Computed values

crystal & space group & case & experiment & theory & remark & average volume per atom [Å^3/atom] \\
\hline
Sc2YS & R-3m & - & - & r2SCAN meta-GGA & - & 24.0 \\
cadmium mercury zinc sulfide (CdHg$_2$Zn$_2$S$_5$) & R3m, no. 160 & P = 4 GPa & - & r2SCAN meta-GGA & - & 21.9 \\
simple hexagonal Si & P6/mmm & started as Cmcm & Si (Fd-3m): volume = 20.02 Å³/atom (298 K, diffraction) & DFT (PBEsol) & - & 14.8 \\
SnGe4Si7 & P3m1 & - & - & PET-OMat-S (machine-learned potential) & - & 22.5 \\
PtSn$_4$ intermetallic & Ccce, no. 68 & - & volume = 23.39 Å³/atom (diffraction) & PET-OMat-S (machine-learned potential) & - & 24.8 \\
Y3C & R-3m & at 1.5 GPa & - & DFT (PBEsol) & - & 23.9 \\
Ti$_4$CoIr$_8$Al$_3$ intermetallic & P4/mmm, no. 123 & P = 8 GPa & - & r2SCAN meta-GGA & - & 13.7 \\
NiPt & Pmma & at 6 GPa & - & MEAM (force field) & - & 12.7 \\
CdY intermetallic & Pm$\bar{3}$m, no. 221 & - & volume = 25.72 Å³/atom (diffraction) & r2SCAN meta-GGA & - & 26.0 \\
strontium tin sulfide (Sr$_3$SnS) & Pm$\bar{3}$m, no. 221 & - & - & optB88-vdW & - & 35.7 \\
titanium chromium nitride (Ti$_2$Cr$_2$N$_3$) & I4/mmm, no. 139 & - & - & PET-OMat-S (machine-learned potential) & - & 10.0 \\
Zr$_3$TiC$_2$Sn$_2$ & P3m1, no. 156 & under uniaxial strain of +1.2% in the [11$\bar{2}$0] direction & - & r2SCAN meta-GGA & - & 17.4 \\
RbAlSe$_2$O$_8$ & P$\bar{3}$m1, no. 164 & P = 4 GPa & - & DFT (PBEsol) & - & 14.3 \\
LiNbO3-type ZnPbO$_3$ & R3c, no. 161 & - & - & HSE06 hybrid DFT & - & 12.2 \\
BaLa2CuS5 & I4/mcm & - & - & DFT (PBEsol) & - & 22.7 \\
cobalt aluminum silicide (CoAl$_2$Si$_2$) & C2/m, no. 12 & - & - & DFT (PBEsol) & - & 14.0 \\
Sc2MnAgC & P4/mmm & - & - & DFT-LDA & not the ground state; doubtful & 14.6 \\
beryllium cobalt silicide (BeCo$_2$Si) & P4/mmm, no. 123 & - & - & DFT (PBEsol) & - & 9.3 \\
InSbF6 & C2/m & +1.5% uniaxial strain along [100] & - & HSE06 hybrid DFT & - & 19.2 \\
Fe$_6$GaIn intermetallic & P4/mmm, no. 123 & - & - & AM05 & - & 12.4 \\
Ti$_3$Ru$_3$IrPt$_2$Sn$_3$ & Imm2, no. 44 & - & - & MACE-MPA-0 (machine-learned potential) & - & 15.9 \\
magnesium nickel silicide (Mg$_2$Ni$_2$Si$_3$) & C2/m, no. 12 & - & - & DFT (PBEsol) & - & 13.9 \\
titanium niobium carbide (Ti$_5$NbC$_3$) & P31m, no. 157 & - & - & SCAN+rVV10 & - & 13.2 \\
CdAl$_4$As$_2$P$_2$S & Pm, no. 6 & -1.5% (001) biaxial strain & - & r2SCAN meta-GGA & - & 21.7 \\